Formula & Functional & Co spin moment [μB] & measured \\
\hline
shandite-type Co$_{3}$Sn$_{2}$S$_{2}$ & LAK & 1.58 & ordered moment 0.3 μB (rhombohedral shandite, for Co, earlier transport measurements as cited) \\